Computed values

spinel MgSc2Se4 by HSE06 → calculated direct gap Eg^dir 2.01 eV, calculated band gap with SOC 1.86 eV; vs measured: optical gap 2.3 eV (a weak edge, below a stronger one near 2.8 eV, at 295 K, from a Tauc plot of absorption, on a powder)
Hf2NbO2N3 [Cmcm] by HSE06 → calculated direct gap Eg^dir 2.58 eV, calculated band gap with SOC 2.59 eV, crystallographic density Dx 8.09 g/cm^3, ΔE vs. competing phases 33 meV atom⁻¹
Li3Ba5Ag2Te5F5 [P2/c] by HSE06 → calculated direct gap Eg^dir 3.21 eV, calculated band gap with SOC 2.98 eV, crystallographic density Dx 5.52 g/cm^3, ΔE vs. competing phases 28 meV atom⁻¹
AlN [F-43m, No. 216] by HSE06 → calculated direct gap Eg^dir 5.55 eV; vs measured: AlN (F-43m): smallest direct gap 5.93 eV (film, spectroscopic ellipsometry)
Zn3Al14O24 [I-4m2] by HSE06 → calculated direct gap Eg^dir 5.26 eV, crystallographic density Dx 4.14 g/cm^3, ΔE vs. competing phases 53 meV atom⁻¹
MgZnWO5 [C2/m] by HSE06 → calculated direct gap Eg^dir 4.87 eV, calculated band gap with SOC 4.84 eV
Ca3MgSnTe5 [P3m1, No. 156] by r2SCAN+rVV10 → calculated direct gap Eg^dir 1.20 eV
Na3TmSi2O7 [P63] by HSE06 (remark: 4f levels left out) → calculated direct gap Eg^dir 5.78 eV
KH2S3 [P1] by HSE06 → calculated direct gap Eg^dir 3.11 eV
Ag3F6In [R-3, No. 148] by HSE06 → calculated direct gap Eg^dir 2.73 eV
AcInN2 [Pna21] by HSE06 → calculated direct gap Eg^dir 1.84 eV, calculated band gap with SOC 1.59 eV, crystallographic density Dx 7.91 g/cm^3, ΔE vs. competing phases 55 meV atom⁻¹
Be3N3Ta [P63/mmc, No. 194] by HSE06 → calculated direct gap Eg^dir 2.14 eV, calculated band gap with SOC 2.13 eV